DFT results

* bct silicon (space group I4/mmm), +0.75% uniaxial strain along [001]: WC calculated smallest direct gap 0.205 eV [measured: unstrained Si (crystalline silicon, Fd-3m): smallest direct gap = 3.35 eV (E0' transition)]
* cubic carbon ditelluride (space group Pa-3), at 3 GPa: B3LYP calculated smallest direct gap 1.766 eV
* tetragonal silver mercury iodide (space group P-42m): DFT (r2SCAN) calculated smallest direct gap 1.417 eV [measured: Ag2HgI4 (I-4): band gap = 2.45 eV (nanostructure, diffuse reflectance)]
* triclinic AgMgBO3 (space group P-1): hybrid DFT (HSE06) calculated smallest direct gap 3.195 eV
* rhombohedral Al7P2AsSb4 (space group R3m), on the lattice of Ga7P2AsSb4: hybrid DFT (HSE06) calculated smallest direct gap 1.088 eV
* MnO2 (space group Pnnm): DFT (r2SCAN) calculated smallest direct gap 0.382 eV [measured: MnO2 (P42/mnm): band gap = 0.26 eV (powder)]
* Ba3SrTa2O9 (space group P-3m1), +2% biaxial strain in the (0001) plane: HSE12s calculated smallest direct gap 5.087 eV
* 2H-tungsten disulphide: GW (G0W0 from r2SCAN) calculated smallest direct gap 2.343 eV [measured: smallest direct gap = 2.0 eV (300 K, A exciton transition energy, exciton binding not added)]
* wurtzite cadmium selenide, -2% biaxial strain in the (10-10) plane: hybrid DFT (HSE06) calculated smallest direct gap 1.533 eV, elastic strain energy 5.214 meV atom⁻¹, half-trace of the in-plane stress tensor (compression negative) -1.429 GPa [measured: unstrained CdSe (P63mc): band gap = 1.7 eV (bulk)]
* tetragonal scandium tantalate (space group I41md): HLE17 calculated smallest direct gap 3.558 eV
* trigonal Al4AsSb3 (space group P3m1): HSE06@PBE calculated smallest direct gap 0.882 eV
* tetragonal NOClF4 (space group I4cm), at 1.5 GPa: HSE06+D3 calculated smallest direct gap 3.789 eV